Simulation summary

Q: What does r2SCAN+rVV10 give for a (21-34) slab of rhombohedral sodium bismuth disulfide (NaBiS2) [R-3m]?
A: The surface energy is 0.5 J/m2.

Task: estimate the TASK result for orthorhombic InAlN2 [Pna21].
Answer: calculated band gap 2.7 eV
As measured, Al0.5In0.5N (alloy, wurtzite, P63mc) has an optical gap of 2.56 eV (film, sputtered on sapphire, degenerate n-type 10^20-10^21 cm-3, Burstein-Moss shifted).

Task: estimate the r²SCAN result for B32 sodium thallide.
Answer: volume 26 Å³/atom
Measurements on NaTl (Fd-3m) find a volume of 26.19 Å³/atom (diffraction).

Q: What does HSE give for orthorhombic Gd2MgO4 [Pnma]?
A: The calculated least direct gap is 4.59 eV and the calculated band gap with spin-orbit coupling is 4.59 eV.

Q: What does r²SCAN give for orthorhombic Mo2OsB2 [Pnnm]?
A: The shear modulus is 169 GPa and the Young's modulus is 435 GPa.

Q: What does HSE give for NaP4N7 [C2/c]?
A: The formation energy is -0.5 eV/atom.

Q: What does r²SCAN give for rhombohedral Pt3GaB [R32]?
A: The shear modulus is 35 GPa and the Young's modulus is 98 GPa.

Task: estimate the r2SCAN+U with the gap of HSE06, with independent particles result for monoclinic RbGdW2O8 [C2/c].
Answer: film's extinction coefficient k at 248 nm 0.01 and film's refractive index n at 248 nm 2.65